With DFT (PBEsol), we obtain for c-N₄Zr₃ a mean atomic volume of 10.8 Å³ per atom. Measurements on it find a volume of 10.94 Å³/atom (diffraction).
With DFT (PBEsol), we obtain for AuSc₄Zr (space group No. 123) (remark: without LO-TO splitting) a top zone-centre optical mode of 195 cm^-1.
Calculations on CAtN (space group R3m) (on the lattice of CIN) with HSE06+BSE yield a binding energy of the lowest zero-momentum exciton of 1.464 eV, a spectral position of the lowest-energy bright exciton of 4.469 eV and a n at 589 nm including e–h interaction of 2.111.
Calculations on OsP₄ (space group No. 20) with TASK yield an electron band mass of 0.33 m_e.
Calculations on Co₄Ir₃ (space group No. 71) (at a pressure of 6 GPa) with BEEF-vdW yield a N(E) within ~0.2 eV of EF of 1.352 states/eV per atom, a spin polarization ratio near the Fermi energy of -11.34 % and a largest local magnetic moment (spin contribution) of 1.388 μB.
With SevenNet-0 (machine-learned potential), we obtain for Sc4TaTiCo6 (space group I4/mmm) (remark: without LO-TO splitting) a top zone-centre optical mode of 218 cm^-1.
Calculations on Co₃NiPt₂ (space group No. 156) (lattice parameters set to Ru₃Pt₂Ni values) with DFT (PBEsol) yield a N(E) within ~0.2 eV of EF of 1.133 states/eV per atom, a spin polarization ratio near the Fermi energy of -67.08 % and a largest local magnetic moment (spin contribution) of 1.993 μB.
With DFT-LDA, we obtain for Al₃F₄InS₄ (space group No. 156) a mean atomic volume of 18.6 Å³ per atom.
With DFT-LDA, we obtain for CoPd2PtNi4 (space group P4/mmm) a frequency of the lowest Γ-point optical mode (negative values denote imaginary frequencies) of 110.9 cm^-1.
With HISS, we obtain for Nb₆O₁₆Pb (space group No. 38) a calculated lowest direct bandgap of 4.021 eV.
With DFT-LDA, we obtain for CdMnSe2 (space group Cm) a largest local magnetic moment (spin contribution) of 4.103 μB.
With DFT (r2SCAN), we obtain for Pb₂S₃Sn₂Te (space group No. 25) a unit-cell parameter a of 4.251 angstrom, a b-axis lattice constant of 6.069 angstrom, a lattice constant c of 8.716 angstrom, a calculated density of 6.466 g/cm³, an average nearest-neighbor distance of 2.874 angstrom and a shortest Sn nearest-neighbour distance of 2.768 angstrom.
Calculations on CrNiSi (space group No. 62) (up-up-down-down magnetic structure) with hybrid DFT (HSE06) yield a net spin moment of 0.00 Bohr magnetons per atom.
Calculations on AgNa₂O₂Rb (space group No. 139) with MACE-MPA-0 (machine-learned potential) yield an enthalpy of formation of -1.07 eV per atom.
Calculations on CS₁₄ (space group No. 166) with MACE-MPA-0+D3(BJ) (machine-learned potential) (remark: without LO-TO splitting) yield a top zone-centre optical mode of 1511 cm^-1.
Calculations on InB5AsSb5 (space group P3m1) with hybrid DFT (HSE06) (remark: doubtful: it includes the strain energy of another functional's geometry) yield an enthalpy of formation of 0.28 eV per atom.
With DFT (PBEsol), we obtain for Fe₃Sn (space group No. 194) (lattice parameters set to Fe₃Ga values) a net spin moment of 1.50 Bohr magnetons per atom. When Fe3Sn (P63/mmc) is measured, the net moment is 1.7 μB/atom (at 2 K, by SQUID magnetometry, on a single crystal).
With OFR2, we obtain for Sc2ZrO (space group P63/mmc) a N(E) within ~0.2 eV of EF of 0.799 states/eV per atom.
With DFT (PBEsol), we obtain for Ge₂N₈SiSn₃ (space group No. 160) (+0.5% [1-100] uniaxial strain) a mean atomic volume of 11.3 Å³ per atom.
With DFT (r2SCAN), we obtain for AgInS2 (space group Pna21) a mean atomic volume of 24.6 Å³ per atom. As measured, it has a volume of 24.22 Å³/atom (diffraction).
With MACE-MPA-0 (machine-learned potential), we obtain for Au2Ag3NiIn2 (space group Amm2) a mean atomic volume of 18.0 Å³ per atom.
Calculations on Cu2CdSiSe4 (space group I-42m) with vdW-DF2 yield a calculated VBM–CBM gap of 0.00 eV.
With MS1, we obtain for Ba₄O₁₂Ru₃Ti (space group No. 166) (remark: doubtful: the average over energy may be far from the value at the Fermi level itself, and can even change the other way) a N(E) within ~0.4 eV of EF of 0.299 states/eV per atom and a spin polarization ratio near the Fermi energy of -43.04 %.
Calculations on In₃Pt₂ (space group No. 164) (-3% [11-20] uniaxial strain, lateral dimensions fixed) with DFT (PBEsol) yield a N(E) within ~0.2 eV of EF of 0.235 states/eV per atom and a uniaxial stress (+ tensile, − compressive) of -5.619 GPa.